{"compound": "Nb4ZnC2P", "space_group": "P-6m2", "system": "neutral Nb-on-Zn antisite, 32-atom cell", "method": "HSEsol", "density of states within about 0.4 eV of the Fermi level [states/eV per atom]": 0.294}
{"compound": "trigonal ZrTi₇O₄", "space_group": "P3m1", "method": "GGA-PBEsol", "density of states within about 0.4 eV of the Fermi level [states/eV per atom]": 0.451, "energy of mixing from Ti2O and Zr2O in the P-3m1 structure [meV/atom]": 30.08}
{"compound": "monoclinic LaScAl₄", "space_group": "C2/m", "system": "point defect V_Sc×, 36-atom cell", "method": "GGA-PBEsol", "density of states within about 0.4 eV of the Fermi level [states/eV per atom]": 0.570}
{"compound": "Fe2AlB2", "space_group": "Cmmm", "method": "AM05", "density of states within about 0.4 eV of the Fermi level [states/eV per atom]": 0.541, "spin polarisation near the Fermi level [%]": -7.32, "largest spin moment on one atom [μB]": 1.159, "experimental value": "ordered moment = 1.3 μB (for Fe, 8 K, neutron powder diffraction)"}
{"compound": "monoclinic Fe₃Pd₄Ni", "space_group": "C2/m", "method": "HSE03", "remark": "doubtful: the cells may be in different spin or electronic states, so their differences needn't come from the stated change", "density of states within about 0.4 eV of the Fermi level [states/eV per atom]": 0.379, "spin polarisation near the Fermi level [%]": -46.64, "largest spin moment on one atom [μB]": 3.647}
{"compound": "trigonal CoCuAl", "space_group": "P3m1", "method": "GGA-PBEsol", "density of states within about 0.4 eV of the Fermi level [states/eV per atom]": 0.843, "spin polarisation near the Fermi level [%]": -36.77, "largest spin moment on one atom [μB]": 0.951}
{"compound": "tetragonal MgGa₃", "space_group": "I4/mmm", "system": "point defect Li_Ga (site 1 of 2), 16.7% Li", "method": "optB88-vdW", "density of states within about 0.4 eV of the Fermi level [states/eV per atom]": 0.353}
{"compound": "monoclinic Pt₅Ge₂", "space_group": "C2/c", "method": "HISS", "density of states within about 0.4 eV of the Fermi level [states/eV per atom]": 0.353}
{"compound": "Zr3CoPtNiAl3", "space_group": "P3", "system": "neutral Al vacancy, 27-atom cell", "method": "r2SCAN-L", "remark": "doubtful: the average over energy may be far from the value at the Fermi level itself, and can even change the other way", "density of states within about 0.4 eV of the Fermi level [states/eV per atom]": 0.563}
{"compound": "hexagonal Ti₂PdN", "space_group": "P6₃/mmc", "system": "point defect V_Ti×, 32-atom cell", "method": "GGA-PBEsol", "density of states within about 0.4 eV of the Fermi level [states/eV per atom]": 0.745}
{"compound": "Sr3HfV2O9", "space_group": "P-3m1", "system": "Bi substituting for V, 1 in 4", "method": "GGA-PBEsol", "density of states within about 0.4 eV of the Fermi level [states/eV per atom]": 0.200, "spin polarisation near the Fermi level [%]": 33.68, "net spin moment of the cell [μB]": 1.998, "largest spin moment on one atom [μB]": 0.805}
{"compound": "tetragonal Cr₂FeGaN", "space_group": "P4/mmm", "method": "r²SCAN", "density of states within about 0.4 eV of the Fermi level [states/eV per atom]": 0.706, "spin polarisation near the Fermi level [%]": -4.54, "largest spin moment on one atom [μB]": 2.432}
{"compound": "tetragonal TaMo₄", "space_group": "I4/mmm", "system": "point defect Mo_Ta×, 25-atom cell", "method": "GGA-PBEsol", "density of states within about 0.4 eV of the Fermi level [states/eV per atom]": 0.536}
{"compound": "orthorhombic La₂ZnAg₇", "space_group": "Amm2", "method": "GGA-PBEsol", "density of states within about 0.4 eV of the Fermi level [states/eV per atom]": 0.616}
{"compound": "monoclinic TiSbTe", "space_group": "C2/m", "system": "point defect Ti_Te×, 30-atom cell", "method": "TM", "remark": "doubtful: the average over energy may be far from the value at the Fermi level itself, and can even change the other way", "density of states within about 0.4 eV of the Fermi level [states/eV per atom]": 0.495}
{"compound": "Sc5Si6", "space_group": "P2/m", "system": "Mg substituting for Sc (site 2 of 3), 1 in 20", "method": "GGA-PBEsol", "density of states within about 0.4 eV of the Fermi level [states/eV per atom]": 0.441}
{"compound": "tetragonal Ag₃CuAl₃", "space_group": "I4mm", "system": "point defect Co_Ag (next to 4 Ag, 5 Al and 4 Cu), 1 in 15", "method": "HSE", "density of states within about 0.4 eV of the Fermi level [states/eV per atom]": 0.202}
{"compound": "tetragonal Mo₃B₂", "space_group": "P4/mbm", "system": "point defect Si_Mo (6-fold site), 1 in 18", "method": "HSE", "density of states within about 0.4 eV of the Fermi level [states/eV per atom]": 0.376}
{"compound": "monoclinic CoNi₂AuN", "space_group": "P2/m", "system": "point defect C_N, 1 in 6", "method": "r²SCAN", "density of states within about 0.4 eV of the Fermi level [states/eV per atom]": 0.714, "spin polarisation near the Fermi level [%]": -47.14, "net spin moment of the cell [μB]": 14.2, "largest spin moment on one atom [μB]": 1.821}
{"compound": "cubic IrPd₇", "space_group": "Fm3̄m", "system": "point defect Co_Ir, 1 in 4", "method": "r2SCAN+rVV10", "remark": "doubtful", "density of states within about 0.4 eV of the Fermi level [states/eV per atom]": 1.304}
{"compound": "tetragonal Pd₇AlGe₂", "space_group": "I4/mmm", "system": "point defect As_Ge, 1 in 6", "method": "r²SCAN", "density of states within about 0.4 eV of the Fermi level [states/eV per atom]": 0.310}
{"compound": "tetragonal Si₂C", "space_group": "I4̄m2", "system": "point defect V_Si× (next to 4 C), 54-atom cell", "method": "r2SCAN+rVV10", "density of states within about 0.4 eV of the Fermi level [states/eV per atom]": 0.158}
{"compound": "tetragonal Ca₂GaBi₄", "space_group": "I4/mmm", "method": "r²SCAN", "remark": "doubtful", "density of states within about 0.4 eV of the Fermi level [states/eV per atom]": 0.402}
{"compound": "tetragonal MgY₂Ag₅", "space_group": "I4/mmm", "system": "point defect V_Ag× (next to 8 Ag, 4 Mg and 2 Y), 32-atom cell", "method": "HSE", "density of states within about 0.4 eV of the Fermi level [states/eV per atom]": 0.448}